Calculated properties

Compound  Symmetry  Method  Result  measured
β-hafnium chloronitride  -  r²SCAN+rVV10  bulk modulus 59 GPa  -
Al2Fe3Si3  P-1, No. 2  PBE  volume per atom 12.3 Å3/atom  volume = 12.54 Å³/atom (293 K, diffraction)
CsAlF4 (caesium tetrafluoroaluminate)  P-62m, No. 189  r2SCAN  modulus of elasticity in shear 24 GPa; modulus of elasticity 61 GPa  -
IrCdLi4O6  C2, No. 5  r2SCAN  magnetic moment 0.00 Bohr magnetons per atom  -